Q: What does DFT-r2SCAN give for GaSb (gallium antimonide) (F-43m, cubic) (in tension along [111], other stresses relaxed) (remark: past the first instability in r2SCAN; on a coarse k-mesh that may miss the band edges)?
A: The band gap (at r2SCAN's highest stress) is 0.00 eV.

Q: What does DFT-r2SCAN give for HfO2 (hafnium oxide) (Pca21, orthorhombic) (polar orthorhombic structure, axes b < c < a, in shear on (001) along [010], other stresses relaxed) (remark: on a coarse k-mesh that may miss the band edges)?
A: The band gap (at r2SCAN's highest stress) is 4.64 eV.

Q: What does HSE06 on r2SCAN geometries give for TiO2 (titanium dioxide) (I41/amd, tetragonal) (anatase structure, in tension along [100], other stresses relaxed) (remark: past the first instability in r2SCAN; on a coarse k-mesh that may miss the band edges)?
A: The band gap (at r2SCAN's highest stress) is 3.85 eV.

Q: What does HSE06 on r2SCAN geometries give for CdS (cadmium sulfide) (P63mc, hexagonal) (wurtzite structure, in tension along [10-10], other stresses relaxed) (remark: on a coarse k-mesh that may miss the band edges)?
A: The band gap (at r2SCAN's highest stress) is 1.44 eV.

Task: estimate the DFT-r2SCAN result for a suspended (100)-oriented film, 0.18 nm in thickness, of Mo3Si (trimolybdenum silicide) (Pm-3n, cubic) (1 atomic layer, both faces Mo/Si-terminated) (remark: partly reconstructed from the ideal cut; magnetic here, unlike the bulk, perhaps spuriously; functionals differ widely on its moments).
Answer: calculated band gap 0.08 eV
As measured, undoped Mo3Si (Pm-3n) has a band gap of 0 eV (a metal, no gap).